Simulation summary

r²SCAN predicts that Ca2MgCd2 in P4/mbm has a ΔEf of -0.3 eV/atom.
r²SCAN predicts that La3NS3 in Pnma has a mean atomic volume of 24 Å^3/atom.
r²SCAN predicts that PbBrCl in R-3m has a mean atomic volume of 31 Å^3/atom.
r²SCAN predicts that Ca8Si19O40F12 in P1 has a mean atomic volume of 14 Å^3/atom.
r²SCAN+rVV10 gives K6HgSe4 in P63mc a density ρ of 3.45 g/cc, a decomposition energy (negative if stable) of -38 meV per atom and an atomization energy per atom of 2.75 eV/atom. In experiments on K6HgSe4 (P63mc), the density is 3.4 g/cm³ (hexagonal, directly measured density).
r²SCAN+rVV10 with independent particles and G0W0's gap, at long wavelengths predicts that rhombohedral GeTe has a zero-frequency birefringence at the independent-particle level of 0.554 and an independent-particle refractive index in the long-wavelength limit of 5.77. In experiments on it, the refractive index is 6 (polycrystal, 298 K, zero-frequency limit, electronic part only).
r²SCAN+rVV10 gives KPt2Po3 in R-3m a net magnetization of 0.0 μB per atom.
r²SCAN predicts that Li2H in R-3m has a ΔEf of -0.3 eV/atom.
r²SCAN, from the optical spectrum predicts that VWP2 in P63/mmc has a Drude plasma frequency of 3.97 eV.
r²SCAN+rVV10 gives BeInAlTe4 in I-4 a mean atomic volume of 30 Å^3/atom.
HSE predicts that CaZnOS in P63mc has a calculated minimum direct energy gap of 4.04 eV. In experiments on it, the band gap is 4.27 eV (powder, diffuse reflectance).
r²SCAN predicts that ZnCN2 in I-42d has a ΔEf of -0.1 eV/atom.
r²SCAN gives SrAg4Sb2 in R-3m a net magnetization of 0.0 μB per atom.
r²SCAN+D4 predicts that Nb2Te in P4/mmm has a mean atomic volume of 22 Å^3/atom.
HSE predicts that Na2LiBP2 in P21/c has a calculated minimum direct energy gap of 2.47 eV.
PBEsol, of the electrons alone, at long wavelengths gives RbCdScSe3 in Cmcm a refr. index of 2.571 and a birefringence Δn of 0.590.
HSE predicts that Cs3Sb2I3Br6 in P3m1 has a calculated band gap Eg of 2.2 eV.
r²SCAN+U gives Tl3FeF6 in Fm-3m a ΔEf of -2.2 eV/atom.
a calculation of effective masses (r²SCAN on HSE06's structure, without spin-orbit coupling) predicts that Na2O2 in P-62m has a minimum eigenvalue of the hole effective-mass tensor of 2.20 m₀, a highest hole effective mass in any crystal direction of 5.23 m₀, a splitting between the top two valence bands at the VBM of 0.00 eV, a minimum energy separation to the next conduction band for states near the CBM of 0.61 eV and a closest approach in energy of the top valence band to the next lower band around the VBM of 0.00 eV.
r²SCAN+rVV10 predicts that Hf3N4 in R-3m has a calculated band gap Eg of 1.4 eV. Experimentally, Hf3N4 (I-43d) has a band gap of 2.05 eV (soft X-ray absorption and emission spectroscopy).
r²SCAN gives CsLuS2 in P63/mmc a net magnetization of 0.0 μB per atom.
HSE predicts that SrZnSi in P63/mmc has a ΔEf of -0.5 eV/atom.
r²SCAN+rVV10 predicts that Lu2SnI2 in P-3m1 has a −ε′/ε″ (633 nm) of 0.00, an optical reflectance for 633 nm light of 25 %, a light transmittance τv of a layer of thickness 10 nm under daylight illumination of 68 %, an absolute reflectance anisotropy between polarizations at 633 nm of 9 points, a mean imaginary relative permittivity ε″ due to interband transitions in the 800–2500 nm range of 8.5 and a mean absorption cross section per unit volume of a small sphere in water at wavelengths from 700 to 1350 nm of 6.3 μm² per μm³.
linear response in PBEsol gives Ni3S2 in R32 a λep of 0.14.
r²SCAN+D4 predicts that NbSeBr in R3m has a closest approach in energy of the top valence band to the next lower band around the VBM of 1.88 eV, a minimum eigenvalue of the hole effective-mass tensor of 1.14 m₀, a highest hole effective mass in any crystal direction of 1.18 m₀, a splitting between the top two valence bands at the VBM of 1.97 eV, a splitting between the spin-up and spin-down conduction band minima of 0.00 eV and a magnitude of the exchange splitting of the valence band edge of 0.00 eV.
r²SCAN predicts that ZrV2H4 in I41/a has a mean atomic volume of 8 Å^3/atom.
PET-MAD, harmonic, on a structure that the potential relaxed and DFT didn't predicts that YCu2Ag3 in P6/mmm (element: Y) has a lowest Γ-point optical phonon frequency from a machine-learned potential (negative if imaginary) of 30 cm^-1, a MLIP highest zone-center phonon frequency without the non-analytical correction of 251 cm^-1, a minimum phonon frequency over cell-doubling q-points with a machine-learned interatomic potential (negative values denote imaginary frequencies) of -35 cm^-1, a frequency of the most unstable phonon mode with a machine-learned interatomic potential (negative, or 0 if all modes are stable) of -35 cm^-1 and an upper limit of the phonon spectrum predicted by an ML potential of 273 cm^-1.
PBEsol, at 300 K with vibrations gives La3ScO in Pm-3m a vibrationally corrected PBEsol equilibrium volume at 300 K of 25.83 Å^3/atom.
at 0 K, r²SCAN+rVV10 gives K3VTe2S2 in Fmm2 a largest clamped electro-optic coefficient of 12.44 pm/V, a max. n³r^S of 151.0 pm/V and a n³r^S/ε in the optimum orientation (ε ∥ applied field) of 17.21 pm/V.
HSE gives IrSiS in P21/c a calculated band gap Eg of 1.8 eV.
PBE0 gives Nb2ReOs in Fm-3m a calculated band gap Eg of 0.0 eV.
r²SCAN predicts that CaMgNi2N2 in P-4m2 has a density ρ of 4.38 g/cc, a decomposition energy (negative if stable) of 37 meV per atom, an atomization energy per atom of 4.38 eV/atom and a Fermi-level density of states of 0.29 per eV per atom.